Simulation summary

We ran r²SCAN on Nb replacing Si (Nb_Si) in pyrite-type SiN₂ (substituted fraction x = 1/16) and found that its lattice constant a is 4.485 Å, its average nearest-neighbor distance at the 6-coordinate dopant site is 2.080 Å and its change in average atomic volume is 3.065 %.
We ran r²SCAN on RbGaH (rubidium gallium hydride) (C2/m, #12) and found that its lattice constant a is 8.299 Å, its cell length b is 4.825 Å, its c lattice constant is 7.694 Å, its volumetric mass density is 3.604 g/cc and its average distance d_avg from Rb to the 4 nearest atoms is 2.872 Å.
We ran r²SCAN on the Nb-V-Au compound Nb₂VAu₂ (I4/mmm, #139) and found that its lattice constant a is 3.307 Å and its c lattice constant is 15.35 Å.
When Nb replacing vanadium (Nb_V) in V₂GaC (vanadium gallium carbide) (P6₃/mmc, #194) (substituted fraction x = 1/16) is calculated with r²SCAN, the lattice constant a is 2.934 Å, the c lattice constant is 12.83 Å, the average nearest-neighbor distance at the 3-coordinate dopant site is 2.128 Å and the change in average atomic volume is 1.566 %.
When LaGaAl3 (I4mm) is calculated with r²SCAN, the lattice constant a is 4.319 Å and the c lattice constant is 11.10 Å.
We ran r²SCAN on As replacing Sb (As_Sb) in CaPtSb (calcium platinum antimonide) (Pnma, #62) (x_As = 12.5%) and found that its lattice constant a is 7.374 Å, its cell length b is 4.561 Å, its c lattice constant is 7.857 Å, its average nearest-neighbor distance at the 4-coordinate dopant site is 2.661 Å and its change in average atomic volume is -1.424 %.
When MoBr3 (Pmmn) is calculated with r2SCAN+rVV10, the lattice constant a is 6.129 Å, the cell length b is 11.39 Å and the c lattice constant is 6.584 Å. In the lab, it shows a = 6.077, b = 11.442, c = 6.605 Å (298 K, diffraction, on the paper's own axes).
When NbMoSn₂S₈ (niobium molybdenum tin sulfide) (Pmm2, #25) is calculated with r2SCAN+rVV10, the lattice constant a is 3.429 Å, the cell length b is 12.07 Å and the c lattice constant is 6.157 Å.
We ran r²SCAN on In₃Ga₃Se₈ (indium gallium selenide) (R-3m, #166) and found that its lattice constant a is 7.988 Å and its c lattice constant is 18.97 Å.
We ran r2SCAN+D3(BJ) on SnVS₂Se₂ (P-3m1, #164) and found that its lattice constant a is 3.552 Å and its c lattice constant is 12.00 Å.
When Hf replacing Zr (Hf_Zr) (site 2 of 2) in Zr₂WMoS₈ (zirconium tungsten molybdenum sulfide) (Pm, #6) (substituted fraction x = 1/8) is calculated with r2SCAN+D3(BJ), the lattice constant a is 5.892 Å, the cell length b is 3.326 Å, the c lattice constant is 12.30 Å, the average nearest-neighbor distance at the 6-coordinate dopant site is 2.531 Å and the change in average atomic volume is -0.064 %.
When Se replacing P (Se_P) in Hf₂NiP (hafnium nickel phosphide) (P-1, #2) (substituted fraction x = 1/8) is calculated with r²SCAN, the lattice constant a is 3.578 Å, the cell length b is 5.169 Å, the c lattice constant is 7.429 Å, the average nearest-neighbor distance at the 2-coordinate dopant site is 2.375 Å and the change in average atomic volume is 0.696 %.
We ran r²SCAN on the La-Zr-Cu compound LaZrCu (Cmcm, #63) and found that its lattice constant a is 3.454 Å, its cell length b is 16.23 Å, its c lattice constant is 5.056 Å, its volumetric mass density is 6.883 g/cc, its mean nearest-neighbor separation is 2.825 Å and its shortest interatomic distance d_min is 2.685 Å.
When InBi (Pmmn) is calculated with PBEsol, the lattice constant a is 3.290 Å, the cell length b is 5.668 Å, the c lattice constant is 6.220 Å, the volumetric mass density is 9.271 g/cc, the mean nearest-neighbor separation is 3.108 Å and the shortest interatomic distance d_min is 3.108 Å.
When In replacing Sn (In_Sn) in Y-Sn-Bi compound Y₄SnBi₂ (I-42d, #122) (substituted fraction x = 1/4) is calculated with r²SCAN, the lattice constant a is 9.329 Å, the c lattice constant is 9.413 Å, the average nearest-neighbor distance at the 8-coordinate dopant site is 3.214 Å and the change in average atomic volume is 0.173 %.
We ran r²SCAN on the Au-Ag compound Au₃Ag₂ (P4/m, #83) and found that its lattice constant a is 6.491 Å, its c lattice constant is 4.127 Å, its volumetric mass density is 15.41 g/cc, its mean nearest-neighbor separation is 2.898 Å and its shortest interatomic distance d_min is 2.895 Å.